| compound | space group | system | functional | remark | result | experiment |
|---|---|---|---|---|---|---|
| Pt$_3$Ag$_2$P | P4$_3$32 | - | PBEsol | - | shear elastic modulus 51 GPa; elastic modulus (E) 140 GPa | - |
| NaMoN2 | P63/mmc | (10-11) surface | r2SCAN | - | vacuum work function 2.84 eV | - |
| titanium disulfide (TiS$_2$) | R$\bar{3}$m | - | HSE06+D3 | - | volume 19.7 Å³ per atom | TiS2 (C2/m): volume 39.12 Å³/atom (diffraction) |
| CsLiZn$_{12}$Al$_2$ | P$\bar{6}$2m | - | r²SCAN+rVV10 | - | volume 18.0 Å³ per atom | - |
| cadmium chloride (CdCl$_2$) | P4$_2$/mnm | - | r²SCAN+rVV10, averaged at 300 K | - | average hole effective mass 1.48 m_0 | - |
| tin monoxide (SnO) | P2$_1$3 | - | r2SCAN | with most of the surface rearranged | ⟨γ⟩_Wulff 0.39 J/m^2; Wulff shape flatness 1; equilibrium crystal shape (ECS) elongation 1; sphericity Ψ of the equilibrium particle shape 0.95; nanoparticle formation energy (size 5 nm) -1.199 eV per atom | - |
| Cs$_2$PdTl$_2$ | I4/mmm | - | optB86b-vdW | - | volume 36.6 Å³ per atom | - |
| SnGe$_{19}$Si$_{12}$ | I$\bar{4}$3m | (100) face | r2SCAN | - | surface energy γ 1.24 J/m^2 | - |
| HgSiI$_2$ | Pmma | - | HSE06+D3 | - | calculated band-gap energy 1.81 eV | - |
| BeF2 | C2/m | - | r²SCAN+rVV10 | - | volume 16.6 Å³ per atom | BeF2 (P6222): volume 12.43 Å³/atom (diffraction) |
| LaCo$_2$Al$_2$ | I4/mmm | - | r2SCAN | - | enthalpy of formation -0.35 eV per atom | - |
| LiAgAu$_2$Ti$_2$O$_6$ | C2/m | - | r2SCAN | - | E$_{compound}$ − E$_{competing}$ phases 18 meV/atom; atomization energy per atom 5.16 eV per atom | - |